Computed values

monoclinic Ca2DyTaO6 [No. 14]
functional: r²SCAN
bulk modulus K: 155 GPa

rhombohedral ZrVC2 [No. 166]
functional: r²SCAN
bulk modulus K: 265 GPa

orthorhombic BaRh5Sb3 [No. 63]
functional: r²SCAN+rVV10
bulk modulus K: 133 GPa

TaS2Br2 [C2/m]
functional: r²SCAN+rVV10
bulk modulus K: 28 GPa

rhombohedral Ga3AsTe3 [No. 160]
functional: r²SCAN+rVV10
bulk modulus K: 44 GPa

orthorhombic Na2LuBiTe4 [No. 74]
functional: r²SCAN+rVV10
bulk modulus K: 36 GPa

rhombohedral Bi2Sb2Te3 [No. 166]
functional: r²SCAN+rVV10
bulk modulus K: 35 GPa

orthorhombic CaSc2TeO7 [No. 63]
functional: r²SCAN
bulk modulus K: 157 GPa

rhombohedral PbY3Bi4Te12 [No. 160]
functional: r²SCAN+rVV10
bulk modulus K: 32 GPa

orthorhombic BaNdAlO4 [No. 19]
functional: r²SCAN
bulk modulus K: 120 GPa

monoclinic Rb3Al11O18 [No. 11]
functional: r²SCAN+rVV10
bulk modulus K: 104 GPa

trigonal Al (aluminum) [No. 164]
functional: r²SCAN
bulk modulus K: 80 GPa
experiment: Al (Fm-3m): bulk modulus = 76 GPa (polycrystal, average value)

Ti27N28 [P-3m1]
functional: r²SCAN
bulk modulus K: 294 GPa

Mg3RuW4O16 [P2/c]
functional: r²SCAN+U
bulk modulus K: 166 GPa

trigonal KLa2SbTe2 [No. 164]
functional: r²SCAN+rVV10
bulk modulus K: 35 GPa

TaPd12Al3 [P4/mmm]
functional: r²SCAN
bulk modulus K: 188 GPa

CsCu3Co4Mn2O12 [P-1]
functional: r²SCAN+U
bulk modulus K: 92 GPa

rhombohedral VW8In [No. 160]
functional: r²SCAN
bulk modulus K: 267 GPa

cubic NaZnGa3GeTe4 [No. 198]
functional: r²SCAN+rVV10
bulk modulus K: 41 GPa

InSe [P3m1]
functional: r²SCAN+rVV10
bulk modulus K: 22 GPa
experiment: InSe (3-layer polytype, R3m): bulk modulus = 35 GPa (ultrasonic measurement)

orthorhombic Sc3Ru2GaGe2 [No. 63]
functional: r²SCAN
bulk modulus K: 117 GPa

trigonal GeSi [No. 164]
functional: r²SCAN
bulk modulus K: 84 GPa

rhombohedral SrTeI6 [No. 148]
functional: r²SCAN
bulk modulus K: 15 GPa

cubic K2Pb2O3 [No. 199]
functional: r²SCAN+rVV10
bulk modulus K: 28 GPa